Calculated properties

- Al$_6$Fe (#63): LDA density of states within about 0.4 eV of the Fermi level 0.333 states/eV per atom
- HfOsP (#157), neutral $\mathrm{V_{Os}}$ defect, 27-atom simulation cell, with respect to the elemental phases: LDA (remark: doubtful: it includes the strain energy of another functional's geometry) formation energy 1.06 eV
- ordered CaIn$_{0.5}$Ga$_{0.5}$N (#99): MGGAC (remark: doubtful) density of states within about 0.4 eV of the Fermi level 0.110 states/eV per atom
- LaMg$_4$Y (#216): MS1 density of states within about 0.4 eV of the Fermi level 0.962 states/eV per atom
- Co$_3$Ge$_4$Y$_2$Zn (#21): r2SCAN lattice constant a 5.740 Å, lattice constant b 5.741 Å, lattice constant c 9.872 Å
- Cr$_2$FeMoTa$_2$ (#12): PBEsol+DMFT theoretical band gap 0.00 eV
- Rh$_2$Zn (#139), $\mathrm{Mg_{Zn}}$ defect, 1/9 substitution: PET-OMAD-S (machine-learned potential) substitution energy -0.05 eV
- Ag$_2$Cs$_2$S$_4$Ti (#132): PBEsol theoretical widest gap near the Fermi level 1.447 eV, theoretical gap between filled and empty levels 1.447 eV [measured: band gap 2.44 eV (optical absorption)]